Task: estimate the PBEsol result for Bi3Sb2Te5 (R-3m, no. 166) (uniaxial strain ∥ [0001]: +1%).
Answer: a-axis lattice constant 4.720 Å, length of lattice vector c 48.48 Å, mass density 8.034 g cm⁻³, mean nearest-neighbour distance 3.157 Å, shortest center-to-vertex distance in the Te coordination polyhedron 3.120 Å and maximum distance from Te to its first-shell neighbors 3.211 Å

Task: estimate the LDA result for rock-salt mercury telluride (Fm-3m, no. 225).
Answer: density of states within about 0.2 eV of the Fermi energy 0.536 states/eV per atom, Fermi-surface average of vF 9.303 10⁵ m/s, G_Hill 23.58 GPa, Young's modulus E in the Hill approximation 63.26 GPa, elastic modulus C11 114.9 GPa and elastic modulus C12 42.44 GPa
As measured, HgTe (F-43m) has a shear modulus of 14.6 GPa (290 K, Hill average from single-crystal stiffnesses) and a Young's modulus of 39.4 GPa (290 K, Hill average from single-crystal stiffnesses).

Q: What does PBEsol give for niobium phosphide (I41md, no. 109) (+1% biaxial strain parallel to (001), zero out-of-plane strain)?
A: The mean nearest-neighbour distance is 2.533 Å, the shortest center-to-vertex distance in the Nb coordination polyhedron is 2.533 Å and the maximum distance from Nb to its first-shell neighbors is 2.545 Å.

Q: What does PBEsol give for indium phosphide (remark: without LO-TO splitting)?
A: The highest phonon wavenumber at q = 0 (without LO–TO splitting) is 299 1/cm.
Experiment gives it a highest zone-centre phonon of 306.9 cm⁻¹ (zinc blende (B3), confocal micro-Raman).

Task: estimate the PBE result for HfCa3CAs2 (P-6m2, no. 187).
Answer: calculated bandgap 0.00 eV

Q: What does PET-MAD-S 1.6 (machine-learned potential) give for ordered BiTe0.25Se0.75 (R-3m, no. 166)?
A: The elastic modulus C11 is 80.01 GPa, the elastic modulus C12 is 60.65 GPa, the elastic modulus C13 is 47.41 GPa, the elastic modulus C33 is 40.69 GPa and the elastic modulus C44 is 24.86 GPa.

Task: estimate the r2SCAN result for titanium (Fm-3m, no. 225) (uniaxial strain ∥ [110]: +0.8%).
Answer: density of states within about 0.2 eV of the Fermi energy 1.518 states/eV per atom and Fermi-surface average of vF 3.650 10⁵ m/s

Task: estimate the LDA result for a two-dimensional crystal of thallium iodide.
Answer: ionization potential (IP) 5.20 eV

Q: What does GW (G0W0 from PBE) give for 2H-WTe2 (P63/mmc) (+1.5% biaxial strain in the (0001) plane)?
A: The calculated bandgap is 1.09 eV.
Experiment gives WTe2 (1T', 6-layer polytype) a band gap of 0.06 eV (quantum spin Hall monolayer on bilayer graphene/6H-SiC, scanning tunneling spectroscopy).

Q: What does SevenNet-l3i5 (machine-learned potential) give for Al2Cu (I4/mmm) (at 12 GPa) (remark: doubtful: it relaxed to a cell whose proportions differ from the given one's by over 8%)?
A: The wavenumber of the lowest-lying optical phonon at the Brillouin zone centre (negative if imaginary) is 194.3 1/cm.

Q: What does PBE+D3(BJ) give for ordered Ga0.5In1.5O3 (Pm, no. 6) (remark: doubtful)?
A: The orientationally averaged effective hole mass (harmonic average) is 1.989 mₑ.

Task: estimate the PBE result for NbCu3Se2S2 (Cmm2, no. 35) ((001)-plane biaxial strain: -1%).
Answer: orientationally averaged effective hole mass (harmonic average) 0.687 mₑ, energy difference ΔE with respect to the unstrained lattice 1.490 meV/atom and mean in-plane stress (negative in compression) -0.963 GPa

Q: What does PBEsol give for PtNiGeSi (P21/m) (+3% uniaxial strain along [010])?
A: The calculated bandgap is 0.00 eV.

Q: What does r2SCAN give for TaNBr (Cmmm, no. 65) (under 6 GPa pressure)?
A: The volume per atom is 16.5 Å^3/atom.

Q: What does MACE-MPA-0 (machine-learned potential) give for yttrium phosphide (Fm-3m, no. 225) (lattice fixed to that of YAs) (remark: without LO-TO splitting)?
A: The highest phonon wavenumber at q = 0 (without LO–TO splitting) is 183 1/cm.

Task: estimate the PBE result for Ga4N3Bi (P-4m2, no. 115).
Answer: mass density 6.829 g cm⁻³, mean nearest-neighbour distance 2.130 Å, a-axis lattice constant 3.223 Å, length of lattice vector c 12.40 Å and N-site bond length averaged over the 4 nearest neighbours 1.981 Å

Q: What does PBE0@PBE give for Zn2MgO3 (Cm, no. 8)?
A: The calculated minimum vertical band gap is 3.876 eV.
Measurements on Zn2MgO3 (alloy, P63mc) find a band gap of 3.99 eV (film, optical transmission).

Task: estimate the r2SCAN+rVV10 result for boron nitride (P63/mmc, no. 194) ((0001)-plane biaxial strain: +1%).
Answer: volume per atom 9.1 Å^3/atom
Experiment gives unstrained BN (P63/mmc) a volume of 9.04 Å³/atom (diffraction).

Task: estimate the r2SCAN+D4 result for Cd4As2Se (P-6m2, no. 187) (remark: doubtful: it includes the strain energy of another functional's geometry).
Answer: formation energy -0.22 eV/atom

Task: estimate the PBEsol result for hexagonal gallium phosphide (shear strain of +1.8% between the [0001] and [11-20] directions) (remark: without LO-TO splitting).
Answer: highest phonon wavenumber at q = 0 (without LO–TO splitting) 366 1/cm
Experiment gives unstrained GaP (zinc blende, F-43m) a highest zone-centre phonon of 367 cm⁻¹ (Raman spectroscopy).

Task: estimate the SevenNet-l3i5 (machine-learned potential) result for SnC2O6 (C222).
Answer: formation energy -0.86 eV/atom

Q: What does LDA give for Al3Co3TaTi (Pmm2, no. 25) (under 4.5 GPa pressure)?
A: The calculated bandgap is 0.00 eV.

Q: What does PBE+D3(BJ) give for ScB5N6 (Amm2)?
A: The effective mass of electrons is 0.69 mₑ.

Q: What does PBE give for ordered Sn0.0625Si0.4375Ge0.5 (Cm, no. 8) (+2.4% biaxial strain parallel to (100), zero out-of-plane strain)?
A: The mean nearest-neighbour distance is 2.460 Å, the shortest center-to-vertex distance in the Ge coordination polyhedron is 2.415 Å and the maximum distance from Ge to its first-shell neighbors is 2.689 Å.

Task: estimate the PW91 result for ordered Ta0.5Nb0.5N (Imm2, no. 44) ((100)-plane biaxial strain: -2%).
Answer: calculated bandgap 0.00 eV

Q: What does PBE0 give for SnHfS2Se2 (P3m1, no. 156) ((0001)-plane biaxial strain: -3.6%)?
A: The calculated bandgap is 1.53 eV.

Q: What does PBEsol give for wurtzite AlN (P63mc) (-2.4% uniaxial strain along [11-20])?
A: The effective mass of electrons is 0.30 mₑ.

Task: estimate the HSE06@PBE result for ordered Sn0.25Si0.75O2 (C2/m, no. 12).
Answer: calculated bandgap 5.02 eV

Q: What does r2SCAN give for CuMnTe2 (P-3m1, no. 164) (lattice fixed to that of MnFeTe2)?
A: The density of states within about 0.2 eV of the Fermi energy is 0.331 states/eV per atom, the Fermi-surface average of vF is 6.586 10⁵ m/s, the degree of spin polarisation around EF is 40.13 % and the largest local magnetic moment (spin contribution) is 3.931 Bohr magnetons.

Task: estimate the LAK result for bcc Fe (Im-3m) (-1.2% uniaxial strain along [001]).
Answer: density of states within about 0.2 eV of the Fermi energy 0.589 states/eV per atom, Fermi-surface average of vF 5.176 10⁵ m/s, degree of spin polarisation around EF -64.65 % and largest local magnetic moment (spin contribution) 2.651 Bohr magnetons
Experiment gives unstrained Fe (Im-3m) an ordered moment of 2.18 μB (for Fe, spin moment, 3d plus 4s, neutron diffraction).

Q: What does PBE give for SnGeSiN4 (Pm) (+5.4% shear strain between [010] and [001]) (remark: doubtful: the k-points may have missed a band edge, or a crossing of bands)?
A: The orientationally averaged effective hole mass (harmonic average) is 1.551 mₑ.

Task: estimate the TPSS result for L12 FeNi3 (Pm-3m, no. 221).
Answer: density of states within about 0.2 eV of the Fermi energy 0.725 states/eV per atom, degree of spin polarisation around EF -58.86 % and largest local magnetic moment (spin contribution) 2.894 Bohr magnetons
Experimentally, it has an ordered moment of 2.97 μB (for Fe, neutron diffraction).